cesium molybdenum sulfide CsMo3S3 [P63/m], (0001) slab, 8.8 Å thin film by r²SCAN => EA 3.98 eV
magnesium sulphate (MgSO4) [I41/amd], (100) slab, 9.9 Å thin film by r²SCAN => ionization potential (IP) 8.19 eV
intermetallic Ta2Ni3 [P4/nmm], (100) slab, 6.3 Å thin film by r²SCAN => specific surface energy 3.14 J/m2
Ag2BeSiTe4 [I-4] by GGA-PBEsol => effective mass of electrons 0.25 mₑ
intermetallic Ca3Cd4 [Immm] by GGA-PBEsol => bulk modulus K 34 GPa
Ra2TeH2, film, in (101) orientation,, ca. 8 Å thick, in the ordered crystal's own setting by GGA-PBEsol => ionization potential (IP) 2.68 eV
WRu3CoSi5 [P4mm] by HSE => D(E) averaged from about 0.4 eV below to about 0.4 eV above E_F 0.344 states/eV per atom
Pd5CuSe8 [I-4m2], neutral Cu-on-Pd antisite (6-fold site), 28-atom cell, from the pure elements by HSE (remark: doubtful: it includes the strain energy of another functional's geometry) => E_form 1.03 eV
PdCaSeO6 [P312], neutral V_O defect, 27-atom cell, chemical potentials of the pure elements by r²SCAN => E_form 2.44 eV
calcium bismuth oxide CaBi2O6 [P-31m], (11-20) slab, 8.3 Å thin film by HSE => ionization potential (IP) 8.27 eV
Zr3Ta2AlC2 [P3m1], (11-20) surface, 4.7 Å film by r²SCAN => D(E) averaged from about 0.2 eV below to about 0.2 eV above E_F 0.832 states/eV per atom
Ni2AgAsO6 [R3], neutral As_i defect, supercell size: 40 atoms by HISS => net spin magnetic moment per cell 13 Bohr magnetons, largest atomic spin magnetic moment 1.762 Bohr magnetons
Ag2Te2S [C2/m] by GGA-PBEsol => Debye temperature (elastic) 135.7 K
cadmium zinc telluride Cd3Zn5Te8 [Pmm2], Bi_Te defect (site 5 of 6), substituted fraction x = 1/16 by PET-OMat-S (machine-learned potential) => substitution energy E_sub 1.73 eV
NiSiSe [Pca21], (010) slab, 11.4 Å thin film by r²SCAN => ionization potential (IP) 5.39 eV
cerium iron boride Ce5Fe2B6 [R-3m], neutral V_Ce defect (17-fold site), supercell size: 52 atoms by r²SCAN (remark: doubtful: this method may have relaxed the cell to another structure than the given one) => D(E) averaged from about 0.4 eV below to about 0.4 eV above E_F 1.059 states/eV per atom
double perovskite NbGdSr2O6, Y_Sr defect, 25% Y-doped by GGA-PBEsol => lattice parameter along the a axis 5.714 Å, b 5.906 Å, c lattice constant 9.926 Å, mean dopant-site bond length (CN = 8) 2.487 Å, relative variation of the volume per atom -1.948 %
YLaSbO2 [I4mm], C_O defect, substituted fraction x = 1/10 by BEEF-vdW (remark: doubtful: it includes the strain energy of another functional's geometry) => substitution energy E_sub 8.54 eV
BaNi2As2O8 [R-3] by r²SCAN => largest atomic spin magnetic moment 1.689 Bohr magnetons [measured: ordered moment 2 μB (for Ni, 4.2 K, neutron diffraction)]
intermetallic MnNi3Ga2 [P-3m1], (10-10) slab, 14.0 Å thin film by GGA-PBEsol => theoretical E_g 0.00 eV
CsRbSn2Bi2 [Cm] by vdW-DF (remark: doubtful: it includes the strain energy of another functional's geometry) => energy relative to the composition-weighted average of CsSnBi and RbSnBi in their P63mc forms 1.566 meV per atom
Sc5SnBi4 [I4/m], Ag substituting for Bi, 1 in 12 by HSE => substitution energy E_sub 1.80 eV
lanthanum silver silicide La2AgSi2 [P4/mbm], neutral B_i defect, supercell size: 30 atoms by HSE => D(E) averaged from about 0.4 eV below to about 0.4 eV above E_F 0.406 states/eV per atom
SrCa4S5 [C2/m] by BEEF-vdW (remark: doubtful: it includes the strain energy of another functional's geometry) => ΔH_f -2.27 eV per atom
bismuth indium selenide BiInSe3 [Pnma], (100) slab, 4.9 Å thin film by PBEsol+D3(BJ) => EA 4.75 eV
B3P2Sb [P3m1], neutral V_P defect (site 4 of 4), 48-atom cell, chemical potentials of the pure elements by HSE (remark: doubtful: it includes the strain energy of another functional's geometry) => E_form 4.20 eV
yttrium manganese germanide YMnGe [Pnma] by PBEsol+DMFT => largest paramagnetic-state d-shell local moment at long times 3.454 Bohr magnetons, maximum equal-time d-shell moment 3.621 Bohr magnetons
Cd3HgS2SeTe [Amm2] by Stillinger-Weber (force field) => bulk modulus K 54 GPa
Ti4CO5 [C2/m] by r²SCAN => theoretical E_g 0.00 eV
vanadium tungsten molybdenum silicide VWMo2Si8 [Cmm2] by GGA-PBEsol (remark: without LO-TO splitting) => highest optical phonon frequency at Γ 443 cm^-1
Sr5N2SeS [Cm] by HSE => atomic volume 25.9 A^3/atom
RuSi4P4 [P1], Pb_P defect (site 2 of 4), substituted fraction x = 1/16 by AK13 => theoretical largest energy gap near the Fermi level 0.866 eV, theoretical energy gap between occupied and unoccupied states 0.277 eV [measured: undoped RuSi4P4 (P1): band gap 1.9 eV (powder, diffuse reflectance)]